Calculated properties

Q: What does DFT (PBEsol) give for Ge2ZrTiO6 [P4/mmm]?
A: The lattice constant a is 3.993 angstrom, the c lattice constant is 7.893 angstrom, the density is 5.019 g/cc and the mean nearest-neighbor separation is 2.095 angstrom.

Q: What does rev-vdW-DF2 give for SnZnCu2O4 [No. 99]?
A: The ΔE_f is -0.90 eV per atom.

Q: What does PBE+D3(BJ) give for VAlS4 [No. 187]?
A: The mean atomic volume is 16.9 A^3/atom.

Task: estimate the PBE0@PBE result for NaLaHfSnO6 [I-4] (+1.6% uniaxial strain along [110], other dimensions held).
Answer: theoretical band-gap energy 6.74 eV

Q: What does BLYP give for wurtzite boron phosphide [No. 186]?
A: The mean atomic volume is 12.1 A^3/atom.
Measurements on BP (F-43m) find a volume of 11.68 Å³/atom (diffraction).

Task: estimate the RPBE result for ZrHfSi2 [P21/m] (on the lattice of ZrTiSi2).
Answer: theoretical band-gap energy 0.00 eV

Q: What does PET-OMat-S+D3(BJ) (machine-learned potential) give for GaAlInScO6 [No. 146] (-2.25% biaxial strain in the (0001) plane, other dimensions held)?
A: The E_strained − E_unstrained is 17.34 meV per atom and the direction-averaged in-plane stress σ_ip (positive for tension) is -12.08 GPa.

Task: estimate the DFT (PBE) result for ordered PbS0.5Te0.5 [No. 12].
Answer: theoretical band-gap energy 0.62 eV

Q: What does PBE+D3 give for wurtzite zinc sulfide (+2.4% biaxial strain in the (0001) plane)?
A: The E_strained − E_unstrained is 9.657 meV per atom and the direction-averaged in-plane stress σ_ip (positive for tension) is 3.581 GPa.

Task: estimate the LAK result for Sn5Ge3 [P-43m] (+2.4% biaxial strain in the (001) plane, other dimensions held).
Answer: theoretical band-gap energy 0.00 eV

Task: estimate the GFN1-xTB (tight binding) result for ZrSi5N8 [Pm] (remark: without LO-TO splitting).
Answer: ω_max(Γ) 948 1/cm

Task: estimate the DFT-LDA result for SnTi2ZrTe8 [No. 12] (remark: doubtful: it includes the strain energy of another functional's geometry).
Answer: ΔE_f -0.58 eV per atom

Task: estimate the PET-OMat-S (machine-learned potential) result for Zr2HfSiO8 [No. 121].
Answer: mean atomic volume 10.9 A^3/atom

Q: What does PW91 give for AgCuCo2 [No. 156]?
A: The mean density of states in a window of roughly ±0.2 eV centred on E_F is 0.579 states/eV per atom and the largest single-site spin moment (m_max) is 1.753 μ_B.

Q: What does SevenNet-0 (machine-learned potential) give for BiPb2ScO6 [No. 225] (remark: without LO-TO splitting)?
A: The ω_max(Γ) is 772 1/cm.

Task: estimate the r2SCAN meta-GGA result for Zr2TiPb3O9 [No. 65] (at 12 GPa).
Answer: mean atomic volume 12.9 A^3/atom

Q: What does DFT-LDA give for InAl4As4Sb [Imm2] (+2.4% uniaxial strain along [100])?
A: The theoretical E_g^dir is 0.739 eV.

Q: What does DFT (PBEsol) give for HfSiO4 (hafnium silicate) [No. 65] (on the lattice of TiSiO4)?
A: The softest optical mode frequency at q = 0 (negative if unstable) is -81.12 1/cm and the mean electronic dielectric constant ε_∞ is 4.294.
In experiments on unstrained HfSiO4 (phase not stated), the electronic permittivity is 3.8.

Task: estimate the PET-MAD-S 1.6 (machine-learned potential) result for α-PbO2-type tin dioxide (+1% biaxial strain in the (010) plane).
Answer: E_strained − E_unstrained 2.248 meV per atom and direction-averaged in-plane stress σ_ip (positive for tension) 3.123 GPa

Q: What does PBE0 give for Na3As-type sodium phosphide?
A: The theoretical E_g^dir is 1.785 eV.

Task: estimate the Stillinger-Weber (force field) result for a sheet of WS2 (+4.5% uniaxial strain along a shortest lattice vector, other dimensions held) (remark: without LO-TO splitting).
Answer: ω_max(Γ) 486 1/cm

Q: What does optB86b-vdW give for NaMgAs [P4/nmm] (-0.75% biaxial strain in the (001) plane)?
A: The mean atomic volume is 22.6 A^3/atom.
Experimentally, unstrained NaMgAs (P4/nmm) has a volume of 23.26 Å³/atom (diffraction).

Task: estimate the DFT (PBEsol) result for In3Al4P3As4 [R3m] (-1.6% biaxial strain in the (0001) plane) (remark: doubtful).
Answer: conduction-band effective mass 0.34 m_e

Q: What does DFT (PBEsol) give for grattarolaite (Fe3PO7) (remark: not the ground state)?
A: The mean atomic volume is 11.8 A^3/atom.
When it is measured, the volume is 11.54 Å³/atom (diffraction).

Q: What does DFT (PBE) give for an isolated sheet of SnSe2 (tin diselenide)?
A: The conduction band minimum below the vacuum level is 5.26 eV.

Task: estimate the DFT (PBE) result for an isolated sheet of ordered AlSe0.5S0.5.
Answer: E_vac − E_VBM 6.02 eV

Q: What does Stillinger-Weber (force field) give for Cd7S3Se2Te2 [No. 44] (+0.5% biaxial strain in the (010) plane)?
A: The E_strained − E_unstrained is 0.446 meV per atom and the direction-averaged in-plane stress σ_ip (positive for tension) is 0.506 GPa.

Task: estimate the r2SCAN meta-GGA result for ordered Cd0.75Hg0.25S0.25Te0.75 [No. 6].
Answer: mean atomic volume 32.8 A^3/atom

Task: estimate the DFT (PBEsol) result for Y2O3 [R-3c].
Answer: relative energy vs. the Ia-3 polymorph 50.68 meV per atom

Task: estimate the DFT (PBEsol) result for Ba3SrNb2O9 [P63/mmc] (remark: doubtful).
Answer: conduction-band effective mass 1.56 m_e

Q: What does DFT (PBE) give for ordered InAs0.6Sb0.4 [No. 44]?
A: The mean atomic volume is 32.2 A^3/atom.

Q: What does DFT (PBE) give for InAuRb2Br6 [No. 225] (on the lattice of Rb2AuInI6) (remark: doubtful)?
A: The mean nearest-neighbor separation is 3.160 angstrom.